DFT results

## K4ZnSb2 (R-3m, no. 166)
r²SCAN results
volume: 42.8 A^3/atom

## MgAuGa (F-43m, no. 216)
HSE results
density of states within about 0.2 eV of the Fermi energy: 0.342 states/eV per atom
average vF: 11.82 10⁵ m/s

## CaLa2Mg (P4/mmm, no. 123), lattice parameters set to CaLa2Zn values
GGA-PBEsol results
phonon resistivity ρph perpendicular to c at T = 300 K: 54.96 μΩ cm
phonon-limited resistivity along the c axis at 300 K: 69.37 μΩ cm
λe-ph: 0.390
electronic mean free path at T = 300 K: 3.885 nm

## Ge3C (R-3m, no. 166)
PET-OMat-S (machine-learned potential) results
G_Hill: 48.29 GPa
VRH-averaged elastic modulus E: 121.0 GPa
second-order elastic constant C11: 134.2 GPa
second-order elastic constant C12: 46.02 GPa
second-order elastic constant C13: 47.58 GPa
second-order elastic constant C33: 195.3 GPa

## ordered Cd0.8Hg0.2Se0.2Te0.8 (I-4m2, no. 119)
SOGGA results
remark: doubtful: the gap is so narrow that the bands may be inverted
effective mass of electrons: 0.03 m_0

## KLi2Ag2NBr2 (R-3m, no. 166)
GGA-PBEsol results
E_f: -0.50 eV per atom

## MgGa2SnO6 (R3, no. 146)
r²SCAN+D3(BJ) results
reciprocal of the direction-averaged inverse hole effective mass: 1.657 m_0

## AgGaSeTe (Cc), at 1.5 GPa
HSE results
lattice parameter a: 8.698 angstrom
unit-cell parameter b: 8.701 angstrom
c-axis lattice parameter: 7.099 angstrom
crystal density: 5.880 g cm⁻³
mean nearest-neighbour (NN) spacing: 2.522 angstrom
shortest Ga–neighbor distance in the first coordination shell: 2.423 angstrom

## Si-III
PET-OMat-S (machine-learned potential) results
remark: metallic, and in good metals electrons carry most of the heat; the lattice part leaves out scattering by electrons, so may be too high
average κL at 300 K: 27.34 W/(m K)
κl,avg (300 K, no isotope scattering): 28.03 W/(m K)
experiment: thermal conductivity 20 W/(m K) (polycrystal, 300 K, measured total)

## ordered Sr0.5Ca1.5Zn3Ga (R3m, no. 160)
GGA-PBEsol results
volume: 19.8 A^3/atom

## ScNiGa (P63/mmc, no. 194)
GGA-PBEsol results
bulk modulus K: 117 GPa

## ordered Sn0.4Ge0.6S0.4Te0.6 (Cm, no. 8), ε = +1% along [100], all other strain components zero
DD-r²SCANH results
calculated direct band gap: 0.864 eV

## CoSnF6 (R-3, no. 148)
N12-SX results
largest atomic spin magnetic moment: 2.786 Bohr magnetons

## NiCu3Ag2 (P-3m1), -1% uniaxial strain along [0001]
GGA-PBEsol results
softest optical mode frequency at q = 0 (negative if unstable): 52.67 cm⁻¹

## ordered MgBr0.5I1.5 (Pm, no. 6), uniaxial [010] strain of +1.5%
HSE06+D3 results
softest optical mode frequency at q = 0 (negative if unstable): 62.96 cm⁻¹

## NiCuAl2 (P-6m2, no. 187)
GGA-PBEsol results
θD from elastic constants: 494.4 K

## Pb3SnSTe3 (R3m, no. 160), uniaxial [0001] strain of -2%
HSE results
softest optical mode frequency at q = 0 (negative if unstable): -28.54 cm⁻¹

## BeZr (Cmcm, no. 63)
GGA-PBEsol results
volume: 15.6 A^3/atom

## HfNi2Si2 (I4/mmm, no. 139)
HISS results
density of states within about 0.2 eV of the Fermi energy: 0.299 states/eV per atom

## Ag2HfCl2Br4 (C2/m, no. 12)
HSE06+BSE results
Eb (lowest direct exciton): 0.849 eV
lowest optically allowed excitonic transition energy: 2.735 eV
BSE refractive index at 589 nm: 2.269

## Pb4CdSe5 (I4/m, no. 87)
GFN1-xTB (tight binding) results
volume: 25.8 A^3/atom

## ordered Ba0.5Ca0.5MoN (P-4m2, no. 115)
GGA-PBEsol results
softest optical mode frequency at q = 0 (negative if unstable): 86.31 cm⁻¹
phonon resistivity ρph perpendicular to c at T = 300 K: 18.00 μΩ cm
λe-ph: 0.285
electronic mean free path at T = 300 K: 9.523 nm

## La3P2O (Immm, no. 71)
MACE-MPA-0 (machine-learned potential) results
bulk modulus K: 81 GPa

## wurtzite GaP (P63mc, no. 186), (11-20) in-plane biaxial strain of -1.5%
r²SCAN results
strain component in the direction normal to (11-20): 0.853 %